{"compound": "ZnAl₂O₄", "space_group": "Imma", "method": "DFT-PBEsol", "remark": "without LO-TO splitting", "top optical phonon [cm⁻¹]": 738, "measured": "ZnAl2O4 (Fd-3m): highest zone-centre phonon = 758 cm⁻¹ (single crystal, Raman)"}